Crystal	Symmetry	System	measured	Functional	Calculated Eg^dir [eV]
kyawthuite (BiSbO4)	C2/c	-	-	HSE06@PBE	4.288
BiNbCl8	C2/m	-	-	HSE03	0.921
zinc blende aluminum arsenide	-	+2.4% uniaxial strain along [001]	unstrained AlAs (zinc blende, F-43m): smallest direct gap = 2.9 eV (photoresponse of surface barrier contact)	PBE0@PBE	3.056
InSi2TaO8	I-4m2	on the lattice of BiSi2TaO8	-	HSE06@PBE	5.164
hafnium titanate (HfTiO4)	P-4m2	-	-	GW (G0W0@PBE)	3.890
Sn2GeSiO8	C2/m	-	-	HSE06@PBE	2.891
InGa3N4	P3m1	-	InGa3N4 (alloy, P63mc): band gap = 2.55 eV (film, 105 nm, 295 K, optical transmission)	HSE	1.889
Ca3AsPO8	R3m	+1% uniaxial strain along [11-20]	-	GGA-PBEsol	4.345